DFT results

We ran DFT-r2SCAN on Co$_2$Pd$_2$Cu in I4mm and found that its V/N is 12.7 Å³/atom.

We ran DFT-PBEsol on Li$_6$UO$_6$ in R$\bar{3}$m and found that its mean high-frequency relative permittivity is 3.211, its zero-frequency electronic refractive index (directional average) is 1.792, its optical birefringence (extraordinary minus ordinary) is -0.067 and its softest optical mode frequency at q = 0 (negative if unstable) is 37.78 cm^-1.

We ran DFT-HSE06 on Mg4Ge3Se5Te2 in R3m and found that its unit cell dimension a is 4.007 Å, its c is 68.46 Å, its theoretical density is 5.052 g/cm3, its mean nearest-neighbour (NN) spacing is 2.804 Å, its min. Se–1NN distance is 2.767 Å and its longest Se–X distance (X = first-shell neighbor) is 2.837 Å.

We ran PET-OMat-S (machine-learned potential) on Co3Ni4 in I4/mmm (+2.4% uniaxial strain along [001], other dimensions held) and found that its elastic strain energy is 5.130 meV/atom and its σ$_{uniaxial}$ (tensile > 0) is 6.232 GPa.

Experimentally, unstrained MgTe (P63mc) has a volume of 32.42 Å³/atom (diffraction). When MgTe in Fm$\bar{3}$m (uniaxial [001] strain of -0.5%) is calculated with mBEEF, the V/N is 25.9 Å³/atom.

We ran DFT-HSE06 on a sheet of B$_2$NP and found that its electron affinity is 3.34 eV.

We ran GLLB-SC on Li$_2$HgGeS$_2$Se$_2$ in Fmm2 (-1% biaxial strain parallel to (001)) and found that its electron effective mass m* is 0.21 m₀.

We ran TM on In$_4$Ga$_4$Se$_7$Te in P3m1 and found that its calculated minimum direct band gap is 0.560 eV.